Calculated properties

r2SCAN run on LiNbMoO6 [P-421m] finished: average volume per atom = 11 Å3/atom
r2SCAN run on β-sodium metavanadate [#62] finished: average volume per atom = 14 Å3/atom [expt.: volume = 13.85 Å³/atom (diffraction)]
r2SCANh run on LuAgO2 [P63/mmc] finished: average volume per atom = 16 Å3/atom
PBE run on Rh4CdSbAs2 [#123] finished: average volume per atom = 18 Å3/atom